Computed values

## In4S5Se (C2), at 4 GPa
GW (G₀W₀@PBEsol) results
theoretical Eg^dir: 1.007 eV

## As2SiWO8 (Pm)
WC results
theoretical Eg^dir: 1.967 eV

## GaAl5P6 (Cm), -2.4% uniaxial strain along [010]
DFT (PBEsol) results
theoretical Eg^dir: 1.472 eV

## GeSiO4 (C2), at 3 GPa
PBE+D3 results
theoretical Eg^dir: 4.468 eV

## AlGa2Y2N5 (I-4m2)
hybrid DFT (HSE06) results
theoretical Eg^dir: 2.440 eV

## rutile TiO2 (P42/mnm)
DFT (PBE) results
theoretical Eg^dir: 1.850 eV
measured: smallest direct gap 3.2 eV (rutile)

## BN (P-6m2), +2.25% shear strain between [1-100] and [0001]
HSE03 results
theoretical Eg^dir: 5.572 eV
measured: BN (hexagonal (layered), P63/mmc): smallest direct gap 6.42 eV (film, 300 K, photocurrent excitation spectroscopy)

## AlBN2 (P-4m2), -1% biaxial strain in the (100) plane
HSE06@PBE results
theoretical Eg^dir: 4.332 eV

## HfZrSr2O6 (P4/mmm)
DFT (r2SCAN) results
theoretical Eg^dir: 4.351 eV

## PtSnS4 (P3m1)
PBE0 results
theoretical Eg^dir: 2.971 eV

## hexagonal Na3Sb (P63/mmc), +2.4% biaxial strain in the (11-20) plane
GW (G₀W₀@PBEsol) results
theoretical Eg^dir: 0.749 eV
measured: Na3Sb (hexagonal, Na3As type, P63/mmc): band gap 1.1 eV (n-type)

## GeSi2O6 (C2), -1% biaxial strain in the (001) plane
HSE06@PBE results
theoretical Eg^dir: 6.703 eV

## YNbO4 (P21), at 6 GPa
DFT (r2SCAN) results
theoretical Eg^dir: 3.056 eV
measured: YNbO4 (C2/c) at ambient pressure: band gap 4.1 eV (powder, absorption edge and luminescence excitation)

## MoSSe (P-6m2), -1.5% uniaxial strain along [11-20]
DFT (PBE) results
theoretical Eg^dir: 0.944 eV

## In4Se3S (P3m1), +2% biaxial strain in the (0001) plane, other dimensions held
hybrid DFT (HSE06) results
theoretical Eg^dir: 0.875 eV

## trigonal Te (P3221)
GW (G₀W₀@LDA) results
theoretical Eg^dir: 0.445 eV
measured: band gap 0.33 eV (hexagonal)

## Zr2BaCaO6 (P4/mmm)
PBE0@PBE results
theoretical Eg^dir: 6.156 eV

## Zn2Mg3S5 (I4/mmm)
DFT (r2SCAN) results
theoretical Eg^dir: 1.866 eV

## cubic SrTiO3 (Pm-3m), -0.8% biaxial strain in the (001) plane
hybrid DFT (HSE06) results
theoretical Eg^dir: 3.646 eV
measured: unstrained SrTiO3 (cubic perovskite, Pm-3m): smallest direct gap 3.77 eV (single crystal, 300 K, spectroscopic ellipsometry)

## GaScP2 (P3m1)
hybrid DFT (HSE06) results
theoretical Eg^dir: 2.268 eV

## Al2S3 (R-3c), -1.5% biaxial strain in the (0001) plane
revPBE results
theoretical Eg^dir: 2.662 eV
measured: unstrained Al2S3 (α, P61): band gap 4.1 eV (300 K)

## cubic ZrBaO3 (Pm-3m), +1% biaxial strain in the (111) plane
GW (G₀W₀@PBEsol) results
theoretical Eg^dir: 4.795 eV
measured: unstrained ZrBaO3 (cubic perovskite, Pm-3m): smallest direct gap 4.86 eV (UV-visible transmittance)

## SnHf3O8 (P-43m)
PBE0 results
theoretical Eg^dir: 6.551 eV

## ZnPbSSe (P3m1), -0.75% uniaxial strain along [1-100]
PBE0@PBE results
remark: doubtful: the step to a band edge, which was taken from another method's bands, may not hold here
theoretical Eg^dir: 1.196 eV